1. HfSSe, freestanding sheet: MACE-MPA-0 (machine-learned potential) lowest optical phonon at the zone centre (negative if imaginary) 41.00 cm⁻¹
2. ZrNBr, freestanding sheet: SevenNet-l3i5+D3(BJ) (machine-learned potential) lowest optical phonon at the zone centre (negative if imaginary) 36.65 cm⁻¹
3. rock-salt LiCl in Fm-3m, (001) biaxial strain, ε_∥ = +2%, ε_⊥ = 0: r²SCAN lowest optical phonon at the zone centre (negative if imaginary) 148.0 cm⁻¹, mean electronic relative permittivity 2.778, long-wavelength refractive index (mean over directions) 1.667, birefringence (extraordinary less ordinary index) -0.003; vs expt.: unstrained LiCl (Fm-3m): refractive index = 1.662 (at 589.3 nm, immersion method); unstrained LiCl (NaCl structure, Fm-3m): electronic permittivity = 2.75 (290 K)
4. cubic IrSi in P213, uniaxial [001] strain of +0.5%: CHGNet 0.3.0 (machine-learned potential) lowest optical phonon at the zone centre (negative if imaginary) 66.20 cm⁻¹
5. TiTaC2 in P4/mmm, +2% uniaxial strain along [100]: r²SCAN lowest optical phonon at the zone centre (negative if imaginary) 233.7 cm⁻¹
6. rock-salt HfC in Fm-3m, +1% biaxial strain in the (001) plane, other dimensions held: SevenNet-0 (machine-learned potential) lowest optical phonon at the zone centre (negative if imaginary) 314.7 cm⁻¹
7. tetragonal CdZn2O3 in I-4m2: GGA-PBEsol lowest optical phonon at the zone centre (negative if imaginary) 73.56 cm⁻¹
8. GeS, freestanding sheet: DFT-LDA lowest optical phonon at the zone centre (negative if imaginary) 76.79 cm⁻¹
9. tetragonal Fe2CoNi in P4/mmm, in the unit cell of Fe2CoPd: PET-OMat-S (machine-learned potential) lowest optical phonon at the zone centre (negative if imaginary) 119.6 cm⁻¹
10. rhombohedral LaAgO2 in R-3m: GGA-PBEsol lowest optical phonon at the zone centre (negative if imaginary) 86.84 cm⁻¹, mean electronic relative permittivity 4.923, long-wavelength refractive index (mean over directions) 2.219, birefringence (extraordinary less ordinary index) -0.079
11. ScAlN2 in P4/mmm: r²SCAN (remark: doubtful) lowest optical phonon at the zone centre (negative if imaginary) 171.2 cm⁻¹
12. monoclinic GeSiAs2Cl2 in C2: PBE+D3 lowest optical phonon at the zone centre (negative if imaginary) -26.71 cm⁻¹
13. tetragonal Tl2Te5 in I4/m: r²SCAN lowest optical phonon at the zone centre (negative if imaginary) 26.32 cm⁻¹
14. trigonal ordered In0.25Ga0.75Se in P3m1: PBE+D3(BJ) lowest optical phonon at the zone centre (negative if imaginary) 19.90 cm⁻¹
15. AuBr in P42/ncm, -3% uniaxial strain along [100]: PBE+D3(BJ) lowest optical phonon at the zone centre (negative if imaginary) 20.72 cm⁻¹
16. zinc-blende Si0.5Ge0.5, ε_biax = -0.75% in the (001) plane: GGA-PBEsol lowest optical phonon at the zone centre (negative if imaginary) 412.9 cm⁻¹
17. tetragonal NiO in P42/mmc, uniaxial [100] strain of -1%: SevenNet-l3i5 (machine-learned potential) lowest optical phonon at the zone centre (negative if imaginary) 102.3 cm⁻¹
18. trigonal Zn3SeTe2 in P3m1: Stillinger-Weber (force field) lowest optical phonon at the zone centre (negative if imaginary) 54.85 cm⁻¹
19. monoclinic Fe2GaAs in P21: MACE-MPA-0 (machine-learned potential) lowest optical phonon at the zone centre (negative if imaginary) 95.71 cm⁻¹
20. trigonal HgZn2SeTe2 in P3m1, pressurized to 4 GPa: Stillinger-Weber (force field) lowest optical phonon at the zone centre (negative if imaginary) 41.94 cm⁻¹
21. CdCl2, freestanding sheet, uniaxial strain of +1% in the sheet plane, transverse to the shortest primitive vector: GGA-PBE lowest optical phonon at the zone centre (negative if imaginary) 113.4 cm⁻¹
22. GaAlN2 in P3m1: optB88-vdW lowest optical phonon at the zone centre (negative if imaginary) 184.5 cm⁻¹
23. tetragonal rutile SnO2, ε_biax = -1% in the (001) plane: SevenNet-l3i5 (machine-learned potential) lowest optical phonon at the zone centre (negative if imaginary) 101.7 cm⁻¹
24. hexagonal K2Se in P63/mmc, pressurized to 0.5 GPa: GGA-PBE lowest optical phonon at the zone centre (negative if imaginary) 30.27 cm⁻¹
25. trigonal ordered ZnS0.5Se0.5 in P3m1, ε_biax = +2% in the (0001) plane: GGA-PBEsol lowest optical phonon at the zone centre (negative if imaginary) 63.80 cm⁻¹, mean electronic relative permittivity 6.643
26. rhombohedral Sc2InAl2N5 in R-3m: MACE-MPA-0 (machine-learned potential) lowest optical phonon at the zone centre (negative if imaginary) 97.11 cm⁻¹
27. monoclinic YScSi2O7 in C2: r²SCAN lowest optical phonon at the zone centre (negative if imaginary) 124.8 cm⁻¹, mean electronic relative permittivity 3.217, long-wavelength refractive index (mean over directions) 1.794
28. orthorhombic ordered GaP0.25As0.75 in Amm2, (001) biaxial strain, ε_∥ = +3%, ε_⊥ = 0: r²SCAN lowest optical phonon at the zone centre (negative if imaginary) 69.43 cm⁻¹
29. hcp Tl, ε_biax = +1% in the (0001) plane: r²SCAN (remark: doubtful: the k-mesh, or the interpolation on it, may be too coarse) lowest optical phonon at the zone centre (negative if imaginary) 31.49 cm⁻¹
30. cubic Ti3InN4 in Pm-3m: DFT-LDA lowest optical phonon at the zone centre (negative if imaginary) 138.9 cm⁻¹
31. tetragonal AlPO4 in I-4, ε_biax = -2% in the (001) plane: r²SCAN lowest optical phonon at the zone centre (negative if imaginary) 138.8 cm⁻¹, mean electronic relative permittivity 2.127, long-wavelength refractive index (mean over directions) 1.458, birefringence (extraordinary less ordinary index) 0.008; vs expt.: unstrained AlPO4 (P3221): electronic permittivity = 2.32 (in the basal plane, optical value quoted from Weber's handbook); unstrained AlPO4 (berlinite, hexagonal, P3121): refractive index = 1.529 (at 589 nm)
32. tetragonal ScSiGeNbO8 in I-4m2: SevenNet-l3i5 (machine-learned potential) lowest optical phonon at the zone centre (negative if imaginary) 118.3 cm⁻¹